DFT results

formula; symmetry; experimental value; functional; cell parameter a [Å]; cell parameter along the b axis [Å]; unit-cell edge length c [Å]
karrooite (magnesium dititanate); Cmcm; a = 3.745, b = 9.749, c = 9.991 Å (powder XRD, on the paper's own axes); r²SCAN; 3.736; 9.741; 10.039